AsPO4 (I41/a), at 6 GPa
functional: PET-OMat-S (machine-learned potential)
cell volume per atom: 10 Å3/atom
observed: AsPO4 (Pnma) at ambient pressure: volume 12.71 Å³/atom (diffraction)

Tm2PdPtAs2 (P-4m2)
functional: PET-OMat-S (machine-learned potential)
cell volume per atom: 21 Å3/atom